Computed values

Experiment gives BaNb2O6 (C2221) a band gap of 3.84 eV (powder, diffuse reflectance). When orthorhombic barium metaniobate (BaNb2O6) (Pmma, #51) is calculated with HSE06, the computed bandgap is 3.2 eV. Experimentally, unstrained ZnS (8-layer polytype, P63mc) has a volume of 19.71 Å³/atom (diffraction). When rocksalt zinc monosulfide (-2.4% isotropic strain within the (001) plane) is calculated with r²SCAN+D3(BJ), the V/N is 15 Å3/atom. We ran PBEsol on tetragonal Mg3Be2SSe4 (I-4m2, #119) and found that its ΔEf is -1.0 eV per atom. When C6H3Cl3 (C2/c) (-2.4% biaxial strain in the (001) plane, other dimensions held) is calculated with DSH, the computed min. direct gap is 6.514 eV.